Simulation summary

Q: What does r²SCAN give for Au2Zn in Immm, No. 71?
A: The small-sphere absorption in water over the 400–700 nm range is 26 μm²/μm³ and the small-sphere absorption in water over the 700–1350 nm range is 1.6 μm²/μm³.

Q: What does r²SCAN give for Sc8Te in I4/mmm, No. 139?
A: The plasma frequency ωp is 1.71 eV, the √⟨v_F²⟩ is 1.78 ×10⁵ m/s, the bulk resistivity × electron mean free path is 32.0 ×10⁻¹⁶ Ω m², the lowest plasma frequency ωp is 1.68 eV, the maximum plasma energy ħω_p is 1.78 eV and the ρλ along the most favorable axis is 29.2 ×10⁻¹⁶ Ω m².

Task: estimate the r²SCAN result for Sr2(HF2)(PF6)F2 in P-1, No. 2.
Answer: ΔHf -3.3 eV per atom

Task: estimate the r²SCAN result for ScNb3In2C2 in P3m1.
Answer: ⟨V_Bader⟩(Sc) 10.8 Å³, ⟨V_Bader⟩(Nb) 14.6 Å³, ⟨V_Bader⟩(In) 25.1 Å³ and ⟨V_Bader⟩(C) 12.7 Å³

Task: estimate the r²SCAN result for Sm2Pd2Cd in P4/mbm, No. 127.
Answer: elastic constant C11 113 GPa, elastic constant C12 68.0 GPa, elastic constant C13 70.3 GPa, elastic constant C33 113 GPa, elastic constant C44 36.3 GPa and elastic constant C66 36.8 GPa

Q: What does r²SCAN give for CaAu4Zn2Sn in R-3m, No. 166?
A: The interband imaginary permittivity ε″ at 0.5 eV is 99, the interband imaginary permittivity ε″ at 0.75 eV is 45, the interband imaginary permittivity ε″ at 1 eV is 39, the interband imaginary permittivity ε″ at 1.25 eV is 35, the interband imaginary permittivity ε″ at 1.5 eV is 36 and the interband imaginary permittivity ε″ at 2 eV is 22.

Task: estimate the r²SCAN result for Ni2PdGa3 in P4/mmm, No. 123.
Answer: Ni 3d PDOS at EF (states/eV/Ni atom) 0.49, Pd 4d PDOS at EF (states/eV/Pd atom) 0.25, Ga 4s PDOS at EF (states/eV/Ga atom) 0.060 and Ga 4p PDOS at EF (states/eV/Ga atom) 0.25

Q: What does r2SCAN+rVV10 give for C6H7BrClN in Pca2_1, No. 29?
A: The V/N is 11 Å^3/atom.
Measurements on it find a volume of 11.58 Å³/atom (200 K, diffraction).

Task: estimate the r²SCAN result for Hf3TiZn8 in P3m1, No. 156.
Answer: ΔHf -0.3 eV per atom

Task: estimate the r2SCAN+U result for BaFe(SeO4)2 in P-1, No. 2.
Answer: Fe magnetic moment 3.51 Bohr magnetons

Task: estimate the r2SCAN+U result for Ce3CI5 in P-1, No. 2.
Answer: VB1–VB2 splitting in the spin channel of the VBM 1.14 eV

Q: What does r²SCAN give for Ag3SeF8 in C222, No. 21?
A: The magnetization M is 0.0 μ_B/atom.

Q: What does r2SCAN+U+rVV10 give for FrWCl6 in C2/c, No. 15?
A: The electron occupation of the 5d subshell per tungsten atom is 4.1, the electron occupation of the 3p subshell per chlorine atom is 5.4 and the mean energy of the filled chlorine 3p states measured from the valence band edge is -2.48 eV.

Task: estimate the r2SCAN+rVV10 result for CaZrSb in P4/nmm, No. 129.
Answer: ΔHf -0.9 eV per atom

Q: What does r²SCAN give for Ag5(BF4)F4 in I-4, No. 82?
A: The electron effective mass for density of states calculations is 0.52 m0, the conduction-band effective DOS at room temperature is 9.4e+18 cm⁻³, the ΔE to next CB is 4.16 eV, the hole effective mass is 11 m0, the mh* (DOS) is 12 m0 and the effective density of states in the valence band at room temperature is 1e+21 cm⁻³.

Q: What does r2SCAN+rVV10 give for Cs2MgCdBr6 in R-3m, No. 166?
A: The average Bader charge of Cs is 0.86 e, the average Bader charge of Mg is 1.72 e, the average Bader charge of Cd is 1.09 e and the average Bader charge of Br is -0.76 e.

Task: estimate the r2SCAN+rVV10 result for C2H4Ba2F2O6S2 in P2_1/c, No. 14.
Answer: ΔE_hull 105 meV atom⁻¹, cohesive energy (E_coh) 4.81 eV per atom and mass per unit volume 3.60 g/cc

Q: What does r²SCAN give for full-Heusler LiRh2Si?
A: The plasma frequency ωp is 6.74 eV, the √⟨v_F²⟩ is 9.45 ×10⁵ m/s and the bulk resistivity × electron mean free path is 10.4 ×10⁻¹⁶ Ω m².

Task: estimate the r2SCAN shifted to the HSE06 gap result for K2NaBiO4 in I-4, No. 82.
Answer: real part of the refractive index at 589 nm with the electric field perpendicular to c 1.86 and index of refraction for c-polarized light (589 nm) 1.83

Task: estimate the r²SCAN result for PbSO3 (lead sulfite) in Pnma, No. 62.
Answer: dNN(S–O) 1.52 Å and dNN(Pb–O) 2.55 Å

Task: estimate the r2SCAN+rVV10 result for LaBi3 in Cmcm.
Answer: electron occupation of the 5d subshell per lanthanum atom 2.2, electron occupation of the 4f subshell per lanthanum atom 0.2, band center ε_4f − EF of occupied La states -1.36 eV, electron occupation of the 6s subshell per bismuth atom 1.8, band center ε_6s − EF of occupied Bi states -10.86 eV and electron occupation of the 6p subshell per bismuth atom 3.2

Task: estimate the r2SCAN+SOC result for LaYV2O8 in I-4m2, No. 119.
Answer: r²SCAN bandgap including SOC 3.39 eV

Q: What does r2SCAN+rVV10 give for Bi2Sn2Se5 in P-3m1, No. 164?
A: The shear modulus is 23.7 GPa, the modulus of elasticity in tension is 59.1 GPa, the Poisson ratio is 0.25, the mass per unit volume is 6.90 g/cc, the bulk modulus (K) is 37.5 GPa and the universal elastic anisotropy index is 1.4.
When Bi2Sn2Se5 (orthorhombic) is measured, the density is 6.7046 g/cm³ (calculated from X-ray cell).

Q: What does r2SCAN+rVV10 give for SrPtBi3 in Pmn2_1, No. 31?
A: The small-sphere absorption in water over the 400–700 nm range is 15 μm²/μm³ and the small-sphere absorption in water over the 700–1350 nm range is 6.2 μm²/μm³.